Computed values

- La₂YLuO₆ [P3m1], -2% biaxial strain in the (0001) plane: B3LYP computed band gap 5.37 eV
- Fe₂PtPd [I4/mmm]: optB88-vdW mean density of states in a window of roughly ±0.4 eV centred on EF 0.770 states/eV per atom, spin polarization around the Fermi energy -54.86 %, largest on-site spin moment 2.935 μ_B
- NbMoTiVSi₄ [Pmm2]: r2SCAN mean density of states in a window of roughly ±0.2 eV centred on EF 0.479 states/eV per atom
- CuAl2-type Pb₂Au: LDA (remark: without LO-TO splitting) ω_max(Γ) 141 cm^-1
- ZnCd5Te6 [P31m]: r2SCAN cell volume per atom 34.1 Å³/atom
- Pt₃IrAl₄ [R3], +2% uniaxial strain along [0001]: PBE cell volume per atom 14.8 Å³/atom
- 27R-carborundum: MEAM (force field) cell volume per atom 10.4 Å³/atom; vs experiment: volume 10.34 Å³/atom (27-layer polytype, diffraction)
- TaW5N6 [P3m1]: PBEsol mean density of states in a window of roughly ±0.4 eV centred on EF 0.680 states/eV per atom
- BaSrZr₂O₆ [P4/mmm], +1.5% biaxial strain in the (001) plane, other dimensions held: PBEsol (remark: doubtful) harmonic mean of the directional hole effective masses 1.250 m_e
- LiAgGa2S4 [I-42m]: rSCAN (remark: doubtful) harmonic mean of the directional hole effective masses 0.881 m_e
- Mn3S4 [Fd-3m]: PBE (remark: not the ground state) mean density of states in a window of roughly ±0.4 eV centred on EF 0.781 states/eV per atom, spin polarization around the Fermi energy 8.03 %, largest on-site spin moment 4.021 μ_B
- MnFe3N [Pm-3m]: revPBE mean density of states in a window of roughly ±0.2 eV centred on EF 1.128 states/eV per atom, spin polarization around the Fermi energy -9.44 %, largest on-site spin moment 3.401 μ_B
- monoclinic disodium carbonate, +1% biaxial strain in the (010) plane: PBEsol (remark: doubtful) harmonic mean of the directional hole effective masses 2.931 m_e
- cubic hafnium(IV) oxide: HSE06@PBE computed minimum direct energy gap 5.570 eV; vs experiment: HfO2 (phase not stated): smallest direct gap 5.9 eV
- Sc₄AlGaN₆ [P4/nmm], -0.75% biaxial strain in the (100) plane: PBEsol cell volume per atom 10.4 Å³/atom
- ordered Sc₀.₅Ga₀.₅N [P3m1]: PBEsol computed band gap 2.08 eV
- KTiOTe [Pmm2], +2% biaxial strain in the (010) plane: PBEsol mean density of states in a window of roughly ±0.2 eV centred on EF 0.578 states/eV per atom, average band velocity magnitude at EF 1.734 10⁵ m/s, spin polarization around the Fermi energy 85.07 %, largest on-site spin moment 0.767 μ_B
- In₂GeSiO₇ [Cm], +1% biaxial strain in the (010) plane: PBEsol maximum distance from O to its first-shell neighbors 1.762 Å, strain component in the direction normal to (010) -1.158 %
- Si₇Ge₄Sn₃ [Cm]: optB88-vdW (remark: without LO-TO splitting) ω_max(Γ) 453 cm^-1
- lanthanum scandium oxide (LaScO₃) [P3m1], at 16 GPa: r2SCAN CBM effective mass 1.07 m_e
- cubic strontium titanium trioxide: rigid-ion Morse (force field) cell volume per atom 12.1 Å³/atom; vs experiment: volume 11.91 Å³/atom (diffraction)
- Ni [Fm-3m], spins alternating (001) planes: PBEsol density ρ 9.448 g/cm^3, ⟨dNN⟩ 2.442 Å; vs experiment: Ni (fcc, Fm-3m): density 8.9 g/cm³ (298 K)
- ScNbSn₄ [I422]: PBEsol formation energy per atom -0.22 eV per atom
- cadmium monosulfide (CdS) [P6₃/mmc]: HSE06@PBE computed minimum direct energy gap 1.409 eV; vs experiment: CdS (P63mc): band gap 2.42 eV